HSE06@PBE gives the Zn_{Mg} (q = 0) defect in cubic MgZn3O4 (space group Pm-3m, No. 221) (32-atom supercell) (remark: doubtful: the step to a band edge, which was taken from another method's bands, may not hold here) a calculated widest gap near the Fermi level of 2.707 eV and a calculated gap between filled and empty levels of 2.707 eV. In the lab, Mg0.25Zn0.75O (alloy, wurtzite, P63mc) shows a band gap of 3.8 eV (film, 300 K, optical absorption). PBEsol+U gives tetragonal Rb3Mn2Cl7 (space group I4/mmm, No. 139) a calculated widest gap near the Fermi level of 2.957 eV and a calculated gap between filled and empty levels of 2.957 eV. HSEsol predicts that a neutral H interstitial in GaAl3N4 (space group Pmc21) (32-atom cell) has a calculated widest gap near the Fermi level of 3.300 eV and a calculated gap between filled and empty levels of 0.000 eV. In experiments on Al0.75Ga0.25N (alloy, wurtzite, P63mc), the band gap is 5.25 eV (film, 300 K, deep-UV photoluminescence). DFT-PBE predicts that the Sb_{Ge} defect (site 1 of 3) in orthorhombic Ge3Si5 (space group Pmm2, No. 25) (1/12 substitution) has a calculated widest gap near the Fermi level of 0.415 eV and a calculated gap between filled and empty levels of 0.000 eV.